BaIrSi (P2_13) / r²SCAN / ρ_calc 8.11 g/cm³ / formation energy with respect to competing phases 90 meV atom⁻¹ / atomisation energy per atom 5.36 eV per atom / N(E_F) 0.70 per eV per atom
ThRh3B (Pm-3m) / time-dependent r2SCAN / main EELS peak energy (TDDFT) 29.8 eV
RbInW2O8 (P-3m1) / HSE06 (remark: without LO-TO splitting) / top zone-centre optical mode 1037 cm^-1
NaH (F-43m) / r²SCAN / net spin moment 0.00 μ_B/atom
Sc4Pd3Si5 (Pm) / r²SCAN / mean atomic volume 16.4 Å³/atom
Ni2BeZn2 (I4/mmm) / r²SCAN / phonon-limited resistivity at 300 K along the most conductive direction (r2SCAN) 4.64 micro-ohm cm / ratio of the largest to the smallest principal resistivity calculated with r2SCAN 1.38 / r2SCAN electron-phonon resistivity at 77 K in the Ziman approximation 0.75 micro-ohm cm / phonon-limited temperature coefficient of resistivity α (300 K) 0.38 % per K / τ_Drude (300 K, r2SCAN) 20.6 fs / plasma energy ħω_p (r2SCAN) 6.47 eV
TeSeO4 (Ima2) / r²SCAN / mean atomic volume 15.7 Å³/atom; vs experiment: TeSeO4 (P1): volume = 15.14 Å³/atom (diffraction)
NaAlBr4 (Cmcm) / r2SCAN+rVV10 (remark: without LO-TO splitting) / top zone-centre optical mode 412 cm^-1